K2NaCl3 (I4/mmm), -2% biaxial strain in the (001) plane / r2SCAN meta-GGA / reciprocal of the direction-averaged inverse hole effective mass 1.876 m0
Li₂NbSbO₆ (R-3) / WC / reciprocal of the direction-averaged inverse hole effective mass 2.116 m0
SiGe3O8 (C2), -0.8% biaxial strain in the (010) plane / GLLB-SC / reciprocal of the direction-averaged inverse hole effective mass 3.403 m0
ZrGeO₄ (P4/nbm) / DFT-LDA (remark: doubtful) / reciprocal of the direction-averaged inverse hole effective mass 2.043 m0
YLuAl₂O₆ (P2₁/c) / DFT (PBEsol) / reciprocal of the direction-averaged inverse hole effective mass 1.162 m0
GeSi5 (P3m1) / GFN1-xTB (tight binding) / reciprocal of the direction-averaged inverse hole effective mass 0.356 m0
Sc2TaVO8 (I-4), -1.5% biaxial strain in the (001) plane / DFT (PBEsol) / reciprocal of the direction-averaged inverse hole effective mass 2.006 m0 / E_strain 6.256 meV per atom / avg. in-plane stress (+ = tension) -6.495 GPa
CuCrS₂ (R-3m), -3% [0001] uniaxial strain / TPSS / reciprocal of the direction-averaged inverse hole effective mass 0.527 m0 / largest on-site spin moment 2.879 μB; vs expt.: unstrained CuCrS2 (R3m): ordered moment 2.37 μB (for Cr, by neutron diffraction)
NaAuO (Cmme) / revPBE (remark: doubtful) / reciprocal of the direction-averaged inverse hole effective mass 1.738 m0
nitratine (NaNO3) (R-3c), -1% uniaxial strain along [11-20] / DFT (PBE) (remark: doubtful) / reciprocal of the direction-averaged inverse hole effective mass 6.904 m0
Zr₂N₂O (P1), -1.5% [001] uniaxial strain / DFT (PBE) (remark: doubtful) / reciprocal of the direction-averaged inverse hole effective mass 0.949 m0
MgSiN₂ (R3m), +1.5% equibiaxial strain in (0001) / AM05 (remark: doubtful) / reciprocal of the direction-averaged inverse hole effective mass 0.840 m0
NiPS₃ (C2/m), +1% equibiaxial strain in (001) / DFT-LDA (remark: doubtful: the gap is so narrow that the bands may be inverted) / reciprocal of the direction-averaged inverse hole effective mass 0.715 m0
MgCl₂ (Ibam) / DFT (PBEsol) / reciprocal of the direction-averaged inverse hole effective mass 1.185 m0
PbGe₃Te₄ (Pm) / r2SCAN meta-GGA / reciprocal of the direction-averaged inverse hole effective mass 0.218 m0
BiSbTe₃, free-standing 2D crystal, +3% equibiaxial in-plane strain / WC / reciprocal of the direction-averaged inverse hole effective mass 0.671 m0
GaAs, -1% equibiaxial strain in (001) / DFT-LDA / reciprocal of the direction-averaged inverse hole effective mass 0.080 m0 / E_strain 1.874 meV per atom / avg. in-plane stress (+ = tension) -1.283 GPa; vs expt.: unstrained GaAs (F-43m): hole mass 0.45 m_e (valence band mass)
LaYTaNbO₈ (P2), +0.75% equibiaxial strain in (001) / DFT (PBEsol) / reciprocal of the direction-averaged inverse hole effective mass 1.797 m0 / E_strain 0.910 meV per atom / avg. in-plane stress (+ = tension) 1.776 GPa
MgZnCl₄ (C2/m), biaxially strained by +3.6% in the (100) plane, cell otherwise fixed / PBE+D3(BJ) (remark: doubtful) / reciprocal of the direction-averaged inverse hole effective mass 1.367 m0
HfGeO4 (I-4m2), on the lattice of HfTiO4 / DFT (PBEsol) (remark: doubtful) / reciprocal of the direction-averaged inverse hole effective mass 3.659 m0
LaYTa2O8 (C2) / DFT (PBEsol) / reciprocal of the direction-averaged inverse hole effective mass 2.101 m0
TiWO₅ (Pm), -1% equibiaxial strain in (001) / r2SCAN meta-GGA / reciprocal of the direction-averaged inverse hole effective mass 1.884 m0 / E_strain 3.741 meV per atom / avg. in-plane stress (+ = tension) -4.836 GPa
GeSi₃O₈ (P2/m) / DFT (PBEsol) / reciprocal of the direction-averaged inverse hole effective mass 1.236 m0
HfPtS₄ (C2/m) / r2SCAN meta-GGA / reciprocal of the direction-averaged inverse hole effective mass 1.043 m0
CdZnSe₂ (P3m1) / GLLB-SC / reciprocal of the direction-averaged inverse hole effective mass 0.301 m0
TiSiO₄ (F-43m), starting from the F-43m structure / AM05 (remark: doubtful) / reciprocal of the direction-averaged inverse hole effective mass 1.653 m0
InAl₃O₆ (R3), -0.75% equibiaxial strain in (10-10) / DFT (PBE) (remark: doubtful) / reciprocal of the direction-averaged inverse hole effective mass 2.078 m0
Mg₂SnS₄ (Pnma) / DFT-LDA / reciprocal of the direction-averaged inverse hole effective mass 0.910 m0
beta-Mg3As2 (P-3m1) / DFT (PBEsol) / reciprocal of the direction-averaged inverse hole effective mass 0.166 m0 / Voigt–Reuss–Hill shear modulus 26.00 GPa / E_Hill 67.68 GPa / elastic stiffness constant C11 101.7 GPa / elastic stiffness constant C12 48.66 GPa
WMoSe4 (P-6m2), +0.5% biaxial strain in the (0001) plane / GFN1-xTB (tight binding) / reciprocal of the direction-averaged inverse hole effective mass 0.652 m0 / E_strain 0.531 meV per atom / avg. in-plane stress (+ = tension) 0.862 GPa
GeSi7C8 (P3m1), -2.25% uniaxial strain along [0001] / DFT (PBE) / reciprocal of the direction-averaged inverse hole effective mass 0.760 m0 / E_strain 9.001 meV per atom / σ_uniaxial (tensile > 0) -11.99 GPa
B2NP (P-6m2), at 4 GPa / PBE+D3(BJ) / reciprocal of the direction-averaged inverse hole effective mass 0.088 m0